We ran PBE+D3(BJ) on trigonal WNbSe<sub>3</sub>Te (#156) and found that its cell length a is 3.390 angstrom and its length of lattice vector c is 13.00 angstrom. When Sb substituting for Sn in Si2GeSn (P-4m2) (under +0.75% of biaxial strain in the (001) plane, 1 in 8) is calculated with PBE, the cell length a is 4.156 angstrom, the length of lattice vector c is 5.827 angstrom, the average nearest-neighbor distance at the 4-coordinate dopant site is 2.634 angstrom and the atomic volume change ΔΩ/Ω<sub>0</sub> is 0.089 %. We ran PBEsol on gold at the magnesium position (Au<sub>Mg</sub>) in hexagonal Y<sub>2</sub>MgC<sub>2</sub> (#187) (1 out of 7) and found that its cell length a is 3.710 angstrom, its length of lattice vector c is 7.467 angstrom, its average nearest-neighbor distance at the 3-coordinate dopant site is 2.103 angstrom and its atomic volume change ΔΩ/Ω<sub>0</sub> is -0.485 %. We ran PBE on chromium at the iron position (Cr<sub>Fe</sub>) in cubic NiFeV<sub>6</sub> (#200) (1 out of 4) and found that its cell length a is 4.666 angstrom, its average nearest-neighbor distance at the 12-coordinate dopant site is 2.609 angstrom and its atomic volume change ΔΩ/Ω<sub>0</sub> is 0.541 %. We ran PBEsol on a (001) film of KCl (about 12 Å thick) and found that its cell length a is 4.396 angstrom, its average nearest-neighbor distance is 3.100 angstrom and its z<sub>max</sub> − z<sub>min</sub> of the atomic positions is 9.378 angstrom. When iridium at the rhodium position (Ir<sub>Rh</sub>) in tetragonal RhLi<sub>4</sub>H<sub>4</sub> (#87) (1 out of 4) is calculated with PBEsol, the cell length a is 6.219 angstrom, the length of lattice vector c is 4.042 angstrom, the average nearest-neighbor distance at the 4-coordinate dopant site is 1.698 angstrom and the atomic volume change ΔΩ/Ω<sub>0</sub> is 0.400 %. We ran PBEsol on trigonal AlIn<sub>2</sub>P<sub>3</sub> (#164) and found that its cell length a is 3.765 angstrom, its length of lattice vector c is 9.219 angstrom, its ρ<sub>calc</sub> is 5.129 g/cm³, its average nearest-neighbor distance is 2.627 angstrom and its separation of the closest pair of atoms is 2.550 angstrom. When zirconium at the niobium position (Zr<sub>Nb</sub>) (6-fold site) in hexagonal InNb<sub>4</sub>C<sub>3</sub> (#194) (x_Zr = 12.5%) is calculated with PBEsol, the cell length a is 3.150 angstrom, the length of lattice vector c is 24.87 angstrom, the average nearest-neighbor distance at the 6-coordinate dopant site is 2.304 angstrom and the atomic volume change ΔΩ/Ω<sub>0</sub> is 1.471 %. When monoclinic Ga<sub>2</sub>In<sub>3</sub>Sb<sub>2</sub>As<sub>3</sub> (#8) is calculated with PBE, the cell length a is 7.598 angstrom, the b-axis lattice constant is 4.387 angstrom and the length of lattice vector c is 18.12 angstrom. We ran PBEsol on orthorhombic Ga<sub>3</sub>BNP<sub>3</sub> (#38) and found that its cell length a is 3.484 angstrom, its b-axis lattice constant is 7.087 angstrom, its length of lattice vector c is 10.05 angstrom, its ρ<sub>calc</sub> is 4.374 g/cm³, its average nearest-neighbor distance is 1.983 angstrom and its average nearest-neighbor distance for gallium atoms is 1.990 angstrom. We ran PBE+D3(BJ) on phosphorus at the selenium position (P<sub>Se</sub>) in orthorhombic W<sub>2</sub>S<sub>3</sub>Se (#25) (1 out of 4) and found that its cell length a is 3.188 angstrom, its b-axis lattice constant is 12.12 angstrom, its length of lattice vector c is 5.519 angstrom, its average nearest-neighbor distance at the 3-coordinate dopant site is 2.407 angstrom and its atomic volume change ΔΩ/Ω<sub>0</sub> is -1.500 %. When In substituting for Zn (site 2 of 2) in Zn2HfSnO6 (R3) (1 in 8) is calculated with r2SCAN, the cell length a is 5.324 angstrom, the length of lattice vector c is 14.26 angstrom, the average nearest-neighbor distance at the 3-coordinate dopant site is 2.115 angstrom and the atomic volume change ΔΩ/Ω<sub>0</sub> is 2.374 %. When aluminum at the silicon position (Al<sub>Si</sub>) (next to 3 Co, 1 Ni and 6 Si) in trigonal Ni<sub>2</sub>CoSi<sub>6</sub> (#164) (1 out of 24) is calculated with PBEsol, the cell length a is 3.790 angstrom, the length of lattice vector c is 9.262 angstrom, the average nearest-neighbor distance at the 10-coordinate dopant site is 2.538 angstrom and the atomic volume change ΔΩ/Ω<sub>0</sub> is 0.602 %. When trigonal WSeTe (#164) is calculated with r²SCAN+D3(BJ), the cell length a is 3.415 angstrom, the length of lattice vector c is 13.62 angstrom, the ρ<sub>calc</sub> is 9.426 g/cm³, the average nearest-neighbor distance is 2.601 angstrom and the average interlayer spacing is 6.812 angstrom. We ran r2SCAN on nickel at the cobalt position (Ni<sub>Co</sub>) in cubic cobalt antimony sulfide (CoSbS) (#198) (x_Ni = 25%) and found that its cell length a is 5.852 angstrom, its average nearest-neighbor distance at the 6-coordinate dopant site is 2.466 angstrom and its atomic volume change ΔΩ/Ω<sub>0</sub> is 1.308 %. When trigonal Sn<sub>2</sub>In<sub>3</sub>Ag<sub>3</sub> (#156) is calculated with LDA, the cell length a is 3.206 angstrom and the length of lattice vector c is 19.28 angstrom. We ran PBEsol on nitrogen at the oxygen position (N<sub>O</sub>) (next to 1 Nb and 2 W) in orthorhombic NbWO<sub>4</sub> (#65) (x_N = 25%) and found that its cell length a is 6.906 angstrom, its b-axis lattice constant is 6.897 angstrom, its length of lattice vector c is 2.884 angstrom, its average nearest-neighbor distance at the 3-coordinate dopant site is 1.986 angstrom and its atomic volume change ΔΩ/Ω<sub>0</sub> is 1.003 %. We ran PBEsol on antimony at the tellurium position (Sb<sub>Te</sub>) in cubic ZnHg<sub>3</sub>Te<sub>4</sub> (#215) (1 out of 16) and found that its cell length a is 6.394 angstrom, its average nearest-neighbor distance at the 4-coordinate dopant site is 2.680 angstrom and its atomic volume change ΔΩ/Ω<sub>0</sub> is -0.401 %. We ran PBEsol on monoclinic Al<sub>9</sub>NbTi<sub>2</sub> (#12) and found that its cell length a is 9.386 angstrom, its b-axis lattice constant is 3.814 angstrom and its length of lattice vector c is 11.45 angstrom. When Ga substituting for Si (site 2 of 5) in GeSi5N8 (Pm) (1 in 10) is calculated with PBEsol, the cell length a is 7.737 angstrom, the b-axis lattice constant is 2.959 angstrom, the length of lattice vector c is 7.740 angstrom, the average nearest-neighbor distance at the 4-coordinate dopant site is 1.867 angstrom and the atomic volume change ΔΩ/Ω<sub>0</sub> is 2.204 %. Experiment gives Al4Bi2O9 (Pbam) a = 7.722, b = 8.112, c = 5.703 Å (diffraction, on the paper's own axes). When mullite-type Al<sub>4</sub>Bi<sub>2</sub>O<sub>9</sub> is calculated with r2SCAN, the cell length a is 7.726 angstrom, the b-axis lattice constant is 8.128 angstrom and the length of lattice vector c is 5.696 angstrom. We ran PBEsol on ScIn3O6 (R3) and found that its cell length a is 5.462 angstrom and its length of lattice vector c is 14.49 angstrom. We ran PBE on orthorhombic Sn<sub>2</sub>SiGe (#44) and found that its cell length a is 4.331 angstrom, its b-axis lattice constant is 14.19 angstrom, its length of lattice vector c is 7.490 angstrom, its ρ<sub>calc</sub> is 4.878 g/cm³, its average nearest-neighbor distance is 2.541 angstrom and its shortest distance between non-H atoms is 2.453 angstrom. When Hf3TiN4 (Pm-3m) is calculated with PBE, the cell length a is 4.479 angstrom, the ρ<sub>calc</sub> is 11.81 g/cm³, the average nearest-neighbor distance is 2.240 angstrom and the average distance d<sub>avg</sub> from Ti to the 6 nearest atoms is 2.240 angstrom.